Simulation summary

Q: What does DFT-HSE06 give for HgF2 (P4/nmm, tetragonal)?
A: The calculated minimum direct energy gap is 3.22 eV.

Q: What does DFT-HSE06 give for ordered GaGe0.5Si0.5S (P21/m, monoclinic)?
A: The calculated minimum direct energy gap is 1.21 eV, the density ρ is 3.59 g/cm³ and the decomposition energy ΔE_d (compound minus competing phases) is 37 meV/atom.

Task: estimate the DFT-r2SCAN result for chalcopyrite CdGeAs2 (I-42d, tetragonal).
Answer: calculated minimum direct energy gap 0.07 eV
Experimentally, it has a band gap of 0.57 eV.

Q: What does DFT-HSE06 give for Tl3ScCl6 (Fm-3m)?
A: The calculated minimum direct energy gap is 3.90 eV.